Calculated properties

Calculations on a sheet of GaTe (R3m) (1 layer) with DFT (LDA) yield an E_vac − E_CBM of 4.12 eV.
With DFT-PBEsol, we obtain for a slab cut parallel to the (0001) plane of niobium disilicide (t ≈ 9 Å, outermost Nb atoms replaced with Mo) a density of states within about 0.2 eV of the Fermi energy of 0.640 states/eV per atom.
Calculations on a neutral Te-on-Pt antisite defect in PtSeTe (P3m1) (pure-element reservoirs, 27-atom supercell) with DFT-PBEsol yield an energy of formation of 1.69 eV.
Calculations on N at the C position (next to 4 Si) in NbSi4C5 (Cm) (substitution level 1/25) with DFT (r2SCAN) (remark: doubtful: it includes the strain energy of another functional's geometry) yield a substitution energy E_sub of -0.99 eV.
Calculations on a neutral missing Mo atom in 2H-molybdenum(IV) telluride (+2% biaxial (0001) strain, 24-atom supercell, Te-rich conditions) with rev-vdW-DF2 yield an energy of formation of 2.26 eV.
With DFT-PBE, we obtain for a (10-10)-oriented LiC6 surface (P6/mmm) (3.7 Å thick film) a vacuum work function of 6.22 eV.
Calculations on a (10-10)-oriented 2H-aluminum monophosphide surface (13.4 Å thick film) with hybrid DFT (HSE06) yield an ionisation energy of 6.17 eV.
Calculations on a neutral missing N atom (next to 1 Al and 3 Sc) in ScAl2N3 (P3m1) (24-site supercell) with DFT-PBE (remark: doubtful: the moment doesn't fit the electron count, so bands are partly filled on this k-mesh) yield a total spin moment m_s of the cell of 0.875 Bohr magnetons and a largest local magnetic moment (spin contribution) of 0.070 Bohr magnetons.
Calculations on Mn at the Sc position in bismuth scandium oxide (R3c) (substitution level 1/6) with r2SCAN+rVV10 yield a total spin moment m_s of the cell of 4 Bohr magnetons and a largest local magnetic moment (spin contribution) of 3.280 Bohr magnetons.
With PBE+D3(BJ), we obtain for VSeTe (P-6m2) a density of states within about 0.4 eV of the Fermi energy of 0.641 states/eV per atom, a spin polarization ratio near the Fermi energy of -22.40 % and a largest local magnetic moment (spin contribution) of 0.791 Bohr magnetons.
Experiment gives Mg0.2Zn0.8O (P63mc) an electron affinity of 3.7 eV (film, UPS and UV-vis Tauc gap). Calculations on a (100)-oriented ordered Mg0.2Zn0.8O surface (C2/m) (17.4 Å thick film) with DFT (LDA) yield an E_vac − E_CBM of 4.98 eV.
Calculations on a (11-20)-oriented zinc metagermanate ilmenite surface (10.0 Å thick film) with DFT-PBEsol (remark: doubtful: the cells may differ in a second way, such as a distortion that only some of them made, so their differences needn't come from the stated change) yield an E_vac − E_CBM of 5.45 eV.
Calculations on N at the S position (next to 3 Nb) in NbMoS4 (P-6m2) (6.25% N-doped, under +3% (0001) epitaxial strain) with PBE+D3(BJ) yield a unit-cell edge length a of 3.323 Å, a c lattice constant of 11.85 Å, an average of the 3 shortest interatomic distances from the doping site of 2.031 Å and a volumetric strain based on volume per atom of -0.349 %.
With DFT-PBEsol, we obtain for Bi at the S position (site 1 of 3) in ordered InSe0.25S0.75 (Pm) (substitution level 1/12) a substitution energy E_sub of 2.38 eV.
Calculations on the (100) surface of Si3C2Ge (I-4m2) (6.6 Å film) with DFT-PBE yield a density of states within about 0.2 eV of the Fermi energy of 0.202 states/eV per atom.
Calculations on Cd2ZnTe3 (Pm) with Stillinger-Weber (force field) yield a Debye temperature from elastic wave velocities of 196.2 K.